Compound  Space group  System  Theory  Calculated VBM–CBM gap [eV]  observed
MgRhF6  P-3  -  DFT-r2SCAN  0.00  -
NaSc2NbO6  R3  -  DFT-HSE06  5.39  -
ordered MgS0.6Te0.4  Immm  -  HISS  1.35  -
LAO  Pm-3m  on the lattice of LaGaO3  BLYP  3.42  unstrained LaAlO3 (amorphous): band gap = 5.6 eV
Ag5Cu3  I4mm  -3% uniaxial strain along [100]  DFT-HSE06  0.00  -
rubidium tetrachloroaurate  C2/c  -  SCAN+rVV10  2.31  optical gap = 2.37 eV (layered ABX4 type, monoclinic, powder absorption spectroscopy)
Cs2PbTe2  Ibam  +2.4% biaxial strain in the (001) plane, other dimensions held  DFT-HSE06  2.08  -
BaLaAlO4  I4mm  -  LDA+U+SOC  2.60  -
Ba3Sr2CaPd3Ag3  C2  +2% biaxial strain in the (100) plane, other dimensions held  DFT-HSE06  0.00  -
antifluorite beryllium carbide  -  -  sX-LDA  1.56  -
CrCo4Ga3  P4/mmm  at 8 GPa  HISS  0.00  -
Mg3Zn3S4Se2  P3m1  +2% uniaxial strain along [1-100], other dimensions held  SCAN  2.36  -
Pb2SnZr3O9  Cmmm  -  GW (G0W0@r2SCAN)  2.81  -
YSc2InN4  P2/m  -  GW (G0W0@PBE)  1.53  -
Hf2IrSi2  P4/mbm  +4.5% shear strain between [100] and [001]  DFT-HSE06  0.00  -
BeHg4Se5  I-4  -  B1WC  0.52  -
Nb4MoSi3C8  P3m1  -  DFT-HSE06  0.00  -
HfTiAsSb  P3m1  P3m1 order with 12% unlike pairs  HSE12  0.00  -
TaPt2Ni  Pmmn  -  HISS+SOC  0.00  -
BiPTe2S4  P1  -  ωB97X  6.27  -
MgNi8  I4/mmm  no spin  N12  0.00  -
CuP2MoSe6  C2/c  -  DFT-HSE06  1.19  -
Al6N4PAs  P3m1  -  DFT-HSE06  0.00  -
TaRu  P4/mmm  +1% biaxial strain in the (100) plane  DFT-r2SCAN  0.00  -